{"compound": "K3Sc3Se2STe3", "space_group": "Cm, #8", "method": "PET-MAD-S 1.6 (machine-learned potential)", "average volume per atom [Å³/atom]": 29}
{"compound": "CaS", "space_group": "P63/mmc", "system": "-0.5% uniaxial strain along [11-20]", "expt.": "unstrained CaS (Fm-3m): volume 23.03 Å³/atom (diffraction)", "method": "MACE-MPA-0 (machine-learned potential)", "average volume per atom [Å³/atom]": 24}
{"compound": "Zn3ScAlS6", "space_group": "R3m, #160", "method": "PET-OMAD-S+D3(BJ) (machine-learned potential)", "average volume per atom [Å³/atom]": 19}
{"compound": "AlSbO4", "space_group": "P2/c", "method": "DFT-HSE06", "average volume per atom [Å³/atom]": 10}
{"compound": "eta-Ti3N2", "space_group": "R-3m, #166", "method": "OFR2", "average volume per atom [Å³/atom]": 11}
{"compound": "TiZr2V", "space_group": "F-43m, #216", "method": "OFR2", "remark": "doubtful", "average volume per atom [Å³/atom]": 19}
{"compound": "InGaN2", "space_group": "P3m1, #156", "system": "-2% uniaxial strain along [0001]", "method": "GFN1-xTB (tight binding)", "average volume per atom [Å³/atom]": 15}
{"compound": "MgY2Se4", "space_group": "R-3m", "method": "PET-OMAD-S+D3(BJ) (machine-learned potential)", "average volume per atom [Å³/atom]": 28}
{"compound": "TiPtS2Se2", "space_group": "P3m1, #156", "method": "rVV10", "average volume per atom [Å³/atom]": 21}
{"compound": "VPbO2", "space_group": "R-3m, #166", "system": "+2% uniaxial strain along [1-100]", "method": "DFT-PBEsol", "average volume per atom [Å³/atom]": 14}
{"compound": "Ti2CS", "space_group": "R3m, #160", "expt.": "Ti2CS (P63/mmc): volume 12.49 Å³/atom (diffraction)", "method": "PET-OMat-S (machine-learned potential)", "average volume per atom [Å³/atom]": 13}
{"compound": "FeNi2Te4", "space_group": "C2/m", "system": "at 7.5 GPa", "method": "DFT-PBEsol", "average volume per atom [Å³/atom]": 18}
{"compound": "antiperovskite La3InO", "system": "+2.25% uniaxial strain along [110]", "method": "DFT-HSE06", "average volume per atom [Å³/atom]": 26}
{"compound": "Y4AsP2Te", "space_group": "Cmmm, #65", "method": "DFT-HSE06", "average volume per atom [Å³/atom]": 25}
{"compound": "Sr2PtAl2Ga", "space_group": "P-6m2, #187", "method": "MACE-MPA-0 (machine-learned potential)", "average volume per atom [Å³/atom]": 26}
{"compound": "Sn2Cu", "space_group": "C2/c", "method": "DFT-PBEsol", "average volume per atom [Å³/atom]": 22}
{"compound": "ZrTa2C", "space_group": "Cmmm, #65", "method": "SG4", "average volume per atom [Å³/atom]": 16}
{"compound": "TaSn2", "space_group": "I4/mcm, #140", "expt.": "TaSn2 (Fddd): volume 22.04 Å³/atom (diffraction)", "method": "DFT-PBEsol", "average volume per atom [Å³/atom]": 22}
{"compound": "TiFeCoAl", "space_group": "F-43m", "method": "DFT-r2SCAN", "average volume per atom [Å³/atom]": 12}
{"compound": "Cs4Mg2Pb2As3P", "space_group": "Fmm2, #42", "method": "DFT-r2SCAN", "average volume per atom [Å³/atom]": 35}
{"compound": "LaSO3Cl", "space_group": "P21/m, #11", "method": "r2SCAN+D3(BJ)-ATM", "average volume per atom [Å³/atom]": 22}
{"compound": "brookite titanium dioxide", "system": "+1.6% uniaxial strain along [001]", "expt.": "unstrained TiO2 (Pbca): volume 10.72 Å³/atom (diffraction)", "method": "DFT-r2SCAN", "average volume per atom [Å³/atom]": 11}
{"compound": "InGa4As5", "space_group": "R3m, #160", "method": "GFN1-xTB (tight binding)", "average volume per atom [Å³/atom]": 24}
{"compound": "HfV5", "space_group": "Cmmm, #65", "method": "DFT-HSE06", "average volume per atom [Å³/atom]": 15}
{"compound": "WPtCu", "space_group": "P4/nmm, #129", "system": "+2% biaxial strain in the (110) plane", "method": "HISS+SOC", "average volume per atom [Å³/atom]": 14}
{"compound": "LiScTe2", "space_group": "P3m1, #156", "method": "DFT-r2SCAN", "average volume per atom [Å³/atom]": 29}
{"compound": "HfTiPtS6", "space_group": "P3m1", "method": "rVV10", "average volume per atom [Å³/atom]": 21}
{"compound": "RbScSnBr6", "space_group": "P312, #149", "method": "MACE-MPA-0 (machine-learned potential)", "average volume per atom [Å³/atom]": 42}
{"compound": "V4WCr", "space_group": "P4/mmm, #123", "method": "MS1", "average volume per atom [Å³/atom]": 13}
{"compound": "Rb2PbCd2Se4", "space_group": "C2/m, #12", "system": "+1% uniaxial strain along [010]", "method": "DFT-PBEsol", "average volume per atom [Å³/atom]": 31}
{"compound": "lanthanum yttrium oxide", "space_group": "P-3m1, #164", "method": "PET-MAD-S 1.6 (machine-learned potential)", "average volume per atom [Å³/atom]": 15}
{"compound": "Sn4Pb2SeTe5", "space_group": "P3m1", "method": "DFT-r2SCAN", "average volume per atom [Å³/atom]": 32}